C1 Ga1 Mn3 (Pm-3m) by r2SCAN meta-GGA => maximum on-site magnetic moment 3.07 Bohr magnetons, saturation magnetic polarisation J<sub>s</sub> 0.00 T, magnitude of the spin polarisation P at the Fermi energy 0.0 %, energy by which FM order is favored over the best competing order -16 meV per magnetic atom; vs lab value: ordered moment = 1.8 μB (cubic, for Mn, 4.2 K), saturation moment per atom = 0.852 μB (cubic perovskite, ferromagnetic cubic phase)
C2 Cr1 Lu1 (Pnma) by r2SCAN meta-GGA => maximum on-site magnetic moment 0.80 Bohr magnetons, saturation magnetic polarisation J<sub>s</sub> 0.19 T, magnitude of the spin polarisation P at the Fermi energy 1 %, energy by which FM order is favored over the best competing order 8 meV per magnetic atom
B4 Ca1 Mo1 (Cmmm) by r2SCAN meta-GGA (remark: the magnetic order is undecided) => maximum on-site magnetic moment 0.17 Bohr magnetons, saturation magnetic polarisation J<sub>s</sub> 0.00 T, magnitude of the spin polarisation P at the Fermi energy 0.0 %, energy by which FM order is favored over the best competing order -2.2 meV per magnetic atom
epsilon carbide (Fe<sub>3</sub>C) by r2SCAN meta-GGA => maximum on-site magnetic moment 2.31 Bohr magnetons, saturation magnetic polarisation J<sub>s</sub> 2.00 T, magnitude of the spin polarisation P at the Fermi energy 45 %, energy by which FM order is favored over the best competing order 27 meV per magnetic atom; vs lab value: Fe3C (Pnma): saturation magnetisation = 1.495 T
FeCu2P2 (C2/m) by r2SCAN meta-GGA => maximum on-site magnetic moment 2.85 Bohr magnetons, saturation magnetic polarisation J<sub>s</sub> 0.00 T, magnitude of the spin polarisation P at the Fermi energy 0.0 %, energy by which FM order is favored over the best competing order -94 meV per magnetic atom
rhombohedral dichromium trisulfide by r2SCAN meta-GGA (remark: the magnetic order is undecided) => maximum on-site magnetic moment 2.65 Bohr magnetons, saturation magnetic polarisation J<sub>s</sub> 0.00 T, energy by which FM order is favored over the best competing order -19 meV per magnetic atom; vs lab value: ordered moment = 1.36 μB (β, for Cr, 4.2 K, Cr II site)
H4 Ti3 Zr1 (Cmmm) by r2SCAN meta-GGA (remark: the magnetic order is undecided) => maximum on-site magnetic moment 0.20 Bohr magnetons, saturation magnetic polarisation J<sub>s</sub> 0.01 T, magnitude of the spin polarisation P at the Fermi energy 5 %, energy by which FM order is favored over the best competing order 1.1 meV per magnetic atom
Mn2 Na1 S1 Sb1 (P4mm) by r2SCAN meta-GGA => maximum on-site magnetic moment 3.86 Bohr magnetons, magnitude of the spin polarisation P at the Fermi energy 0.0 %, energy by which FM order is favored over the best competing order -345.9 meV per magnetic atom
Sc1 Tc1 (Pm-3m) by r2SCAN meta-GGA => maximum on-site magnetic moment 0.25 Bohr magnetons, magnitude of the spin polarisation P at the Fermi energy 0.0 %
CsMnP (P4/nmm) by r2SCAN+rVV10 => maximum on-site magnetic moment 3.88 Bohr magnetons, saturation magnetic polarisation J<sub>s</sub> 0.00 T, energy by which FM order is favored over the best competing order -465 meV per magnetic atom; vs lab value: ordered moment = 3.55 μB (powder, for Mn, 5 K, neutron diffraction)
As1 Cs1 Mn1 (P4/nmm) by r2SCAN+rVV10 => maximum on-site magnetic moment 4.09 Bohr magnetons, saturation magnetic polarisation J<sub>s</sub> 0.00 T, energy by which FM order is favored over the best competing order -340 meV per magnetic atom; vs lab value: ordered moment = 4.07 μB (powder, for Mn, 10 K, neutron diffraction)
N2 Sc1 Sr1 (R-3m) by r2SCAN meta-GGA => maximum on-site magnetic moment 0.44 Bohr magnetons, saturation magnetic polarisation J<sub>s</sub> 0.19 T, magnitude of the spin polarisation P at the Fermi energy 76 %, energy by which FM order is favored over the best competing order 6 meV per magnetic atom
In1 Sc1 Zr2 (P4/mmm) by r2SCAN meta-GGA => maximum on-site magnetic moment 0.39 Bohr magnetons, saturation magnetic polarisation J<sub>s</sub> 0.00 T, magnitude of the spin polarisation P at the Fermi energy 0.0 %, energy by which FM order is favored over the best competing order -9 meV per magnetic atom
Ba2 Br2 Cr1 S2 (I4/mmm) by r2SCAN+rVV10 => maximum on-site magnetic moment 3.32 Bohr magnetons, saturation magnetic polarisation J<sub>s</sub> 0.00 T, energy by which FM order is favored over the best competing order -110 meV per magnetic atom
Cl8 Mn3 (P2) by r2SCAN+rVV10 => maximum on-site magnetic moment 4.36 Bohr magnetons, saturation magnetic polarisation J<sub>s</sub> 0.14 T, energy by which FM order is favored over the best competing order -9 meV per magnetic atom
TiReO5(CN) (Cm) by r2SCAN+rVV10 => maximum on-site magnetic moment 0.29 Bohr magnetons, saturation magnetic polarisation J<sub>s</sub> 0.05 T, magnitude of the spin polarisation P at the Fermi energy 68 %, energy by which FM order is favored over the best competing order 8 meV per magnetic atom